First-principles data

Task: estimate the r²SCAN+rVV10 result for MnNi3P in #129.
Answer: crystal density 7.65 g cm⁻³, energy relative to competing phases 118 meV/atom, cohesive energy of the solid 4.71 eV/atom and density of states at the Fermi level 1.06 per eV per atom

Task: estimate the r²SCAN+D4 result for NO3I in #2.
Answer: calculated bandgap energy 2.26 eV

Q: What does DFT-r2SCAN give for rock-salt silver chloride?
A: The calculated bandgap energy is 1.41 eV.
When AgCl (Fm-3m) is measured, the band gap is 3.2 eV (rock-salt, 300 K, indirect).

Q: What does DFT-r2SCAN give for EuRh4BH2 in Cmmm?
A: The crystal density is 9.67 g cm⁻³, the energy relative to competing phases is 99 meV/atom, the cohesive energy of the solid is 4.73 eV/atom and the density of states at the Fermi level is 0.71 per eV per atom.

Q: What does DFT-r2SCAN give for Cu2Ga4Te7 in #5?
A: The volume per atom is 29.1 Å³ per atom.

Task: estimate the DFT-r2SCAN result for La2Pd6Ge in Fm-3m.
Answer: volume per atom 19.3 Å³ per atom

Q: What does DFT-PBE give for In2ZrF6 in P-3m1?
A: The crystal density is 3.23 g cm⁻³ and the cohesive energy of the solid is 4.83 eV/atom.

Task: estimate the r²SCAN+U result for RbFe2SbO5 in #13.
Answer: formation energy -1.64 eV/atom

Task: estimate the r²SCAN+U result for Fe4SiO5(PO4)F in #5.
Answer: volume per atom 11.5 Å³ per atom

Q: What does r²SCAN+U give for MnPO4·H2O in #15?
A: The formation energy is -1.96 eV/atom.

Task: estimate the r²SCAN+rVV10 result for CsGaI4 in F-43m.
Answer: formation energy -0.91 eV/atom

Q: What does diffusion Monte Carlo on cohesion (with LDA's fixed nodes) give for C2H7N in #14?
A: The cohesive energy E_coh from diffusion quantum Monte Carlo is 3.89 eV/atom.

Q: What does DFT-r2SCAN give for Ta2Ru4BeAs in P4/mmm?
A: The volume per atom is 14.2 Å³ per atom.

Task: estimate the DFT-PBE result for KBa2SnS4Cl in #140.
Answer: calculated minimum vertical gap between the valence and conduction bands 2.30 eV

Task: estimate the DFT-r2SCAN result for KMnRhS3 in R3m.
Answer: crystal density 4.01 g cm⁻³ and cohesive energy of the solid 4.06 eV/atom

Q: What does DFT-PBE give for UNpSe5 in #105?
A: The magnetic moment is 0.80 μB per atom.

Task: estimate the DFT-r2SCAN result for SrNi2 in #227.
Answer: formation energy 0.10 eV/atom

Task: estimate the AFQMC on cohesion (against r²SCAN) result for Cd2AsBr in #115.
Answer: AFQMC correction to the cohesive energy 0.04 eV/atom

Q: What does DFT-r2SCAN give for CuFe5O8 in #216?
A: The site magnetic moment (max.) is 3.81 Bohr magnetons, the saturation magnetisation μ_0M_s is 1.18 T, the magnitude of the spin polarisation of the Fermi-level density of states is 100 % and the energy gain of the FM state over the most stable alternative spin configuration is -155 meV per magnetic atom.
When Cu0.5Fe2.5O4 (alloy, Fd-3m) is measured, the saturation moment per atom is 0.7 μB (saturation magnetization at 10 K).

Q: What does r²SCAN+rVV10 give for LiMo2S4F in P3m1?
A: The compression modulus is 52 GPa.

Task: estimate the DFT-r2SCAN result for Rb3Na2Gd5O10 in P-1.
Answer: formation energy -2.85 eV/atom

Q: What does DFT-PBE give for ScBe2 in P6/mmm?
A: The magnetic moment is 0.00 μB per atom.

Q: What does DFT-PBE give for Ni3PdS4 in #84?
A: The crystal density is 5.54 g cm⁻³, the energy relative to competing phases is 89 meV/atom, the cohesive energy of the solid is 4.07 eV/atom and the density of states at the Fermi level is 0.19 per eV per atom.

Task: estimate the DFT-r2SCAN result for Li2ZnPb in #216.
Answer: crystal density 6.58 g cm⁻³, energy relative to competing phases 23 meV/atom, cohesive energy of the solid 2.13 eV/atom and density of states at the Fermi level 0.08 per eV per atom

Q: What does DFT-PBE give for NaLaSe2 in #227?
A: The volume per atom is 29.1 Å³ per atom.

Task: estimate the r²SCAN+U result for Co3TiO5 in #12.
Answer: crystal density 5.31 g cm⁻³ and energy relative to competing phases 44 meV/atom

Task: estimate the DFT-r2SCAN result for the (111) surface of antiperovskite Mn3CuN in Pm-3m.
Answer: work function 4.64 eV

Q: What does DD-RSH-CAM give for LiAlSiS4 in #82?
A: The calculated DD-RSH-CAM minimum direct gap minus fundamental gap is 0.18 eV.

Q: What does DFT-r2SCAN give for TlTaB2O6 in #33?
A: The magnetic moment is 0.00 μB per atom.

Task: estimate the DFT-r2SCAN result for ScCrB4 in #65.
Answer: magnetic moment 0.00 μB per atom

Q: What does r²SCAN+U give for Na2CoO3 in #12?
A: The compression modulus is 114 GPa.

Q: What does DFT-PBE give for NaSnP in #186?
A: The crystal density is 3.56 g cm⁻³, the energy relative to competing phases is 26 meV/atom and the cohesive energy of the solid is 2.87 eV/atom.